{"formula": "Ga₁₀CoLa₂", "sg": "No. 139", "xc": "SOGGA", "volume per atom [A^3/atom]": 18.2}
{"formula": "TiFeGe", "sg": "P63/mmc", "xc": "PBEsol", "volume per atom [A^3/atom]": 13.0}
{"formula": "GaBAs₂", "sg": "No. 26", "xc": "r2SCAN", "volume per atom [A^3/atom]": 17.9}
{"formula": "tetragonal bismuthyl bromide", "xc": "HSE06+D3", "volume per atom [A^3/atom]": 21.5, "observed": "volume = 20.64 Å³/atom (diffraction)"}
{"formula": "Fe₂NbBa₃S₉", "sg": "No. 164", "case": "external pressure of 0.5 GPa", "xc": "HSE06", "volume per atom [A^3/atom]": 22.4}
{"formula": "CaZn5Se6", "sg": "C2/m", "xc": "r2SCAN", "volume per atom [A^3/atom]": 20.5}
{"formula": "C₁₀H₈N₂S₂", "sg": "No. 14", "case": "external pressure of 3 GPa", "xc": "HSE06+D3", "volume per atom [A^3/atom]": 9.3, "observed": "C10H8N2S2 (P21/c) at ambient pressure: volume = 10.94 Å³/atom (153 K, diffraction)"}
{"formula": "Ga₄NP₂As", "sg": "No. 156", "xc": "GFN1-xTB (tight binding)", "volume per atom [A^3/atom]": 20.5}